When Ra3Fe2AmO9 (P-3m1) is calculated with r²SCAN+U, the atomic volume is 14.4 Å^3/atom.
We ran r²SCAN on silver bismuth sulphide (AgBiS2) (I41/amd, tetragonal) and found that its atomic volume is 22.5 Å^3/atom. Experiment gives AgBiS2 (P-3m1) a volume of 22.79 Å³/atom (diffraction).
We ran r²SCAN on LaNdS2F2 (P4mm) and found that its atomic volume is 18.6 Å^3/atom.
We ran r²SCAN on the scandium iron silicide ScFeSi (I4/mmm, tetragonal) and found that its atomic volume is 15.8 Å^3/atom.
We ran r²SCAN+rVV10 on chromium thiobromide (CrSBr) (Pmmn, orthorhombic) and found that its atomic volume is 22.2 Å^3/atom.
When intermetallic Nb2MnCo9 (P4/mmm, tetragonal) is calculated with r²SCAN, the atomic volume is 11.9 Å^3/atom.
We ran r²SCAN+U on the silver copper palladium fluoride Ag2CuPdF6 (P21/c, monoclinic) and found that its atomic volume is 13.2 Å^3/atom.
We ran r²SCAN+rVV10 on ordered Sr0.5Ca0.5SnTe2 (P2/m, monoclinic) and found that its atomic volume is 33.6 Å^3/atom.